Calculations on NaAlP2S6 (C2) with DD-r2SCANH yield a calculated energy band gap of 4.43 eV. Calculations on Rb₂SnCd₂Te₄ (#12) (cell parameters taken from Rb₂SnZn₂Te₄) with HSE06 yield a calculated energy band gap of 1.48 eV. Measurements on unstrained ZnSiP2 (chalcopyrite, I-42d) find a band gap of 2.1 eV. With AM05, we obtain for chalcopyrite ZnSiP2 (I-42d) (-2% uniaxial strain along [110]) a calculated energy band gap of 1.24 eV. Calculations on MgHfPtPd (#216) with HSE06 yield a calculated energy band gap of 0.00 eV. Calculations on orthorhombic CsPbBr₃ (#62) (uniaxial strain ∥ [010]: +1.6%, transverse dimensions constant) with DD-r2SCANH yield a calculated energy band gap of 4.73 eV. Calculations on Ga2Al2N3P (P3m1) with rev-vdW-DF2 yield a calculated energy band gap of 0.00 eV. In the lab, unstrained HfN (Fm-3m) shows a band gap of 0 eV (a metal, no gap). With vdW-DF3-opt1, we obtain for rock-salt HfN (Fm-3m) (+1.6% uniaxial strain along [111]) a calculated energy band gap of 0.00 eV. With AM05, we obtain for Zr2GeSiO8 (C2/m) a calculated energy band gap of 1.29 eV. With HSE06, we obtain for AgCu₂SbTe₄ (#121) (at 2 gigapascals) (remark: doubtful) a calculated energy band gap of 0.41 eV. Experimentally, KTaO3 (Pm-3m) has a band gap of 3.5 eV (powder, diffuse reflectance). With HSE06, we obtain for cubic KTaO₃ a calculated energy band gap of 3.51 eV. Calculations on ordered CaBr₀.₅Cl₃.₅ (#1) with rVV10 yield a calculated energy band gap of 2.31 eV. With r2SCAN+rVV10+SOC, we obtain for MgPtIn (#216) a calculated energy band gap of 0.00 eV. With HSE06, we obtain for ZnSnPAs (#160) a calculated energy band gap of 0.55 eV. With HSE12, we obtain for La2Rh4NiPdB2 (I4/mmm) a calculated energy band gap of 0.00 eV. Calculations on ordered Hf₀.₅Ti₁.₅Zn (#99) (cell parameters taken from HfTi₃Cu₂) with PBEsol yield a calculated energy band gap of 0.00 eV. Calculations on CsYTeSe (#160) with HSE06 yield a calculated energy band gap of 2.16 eV.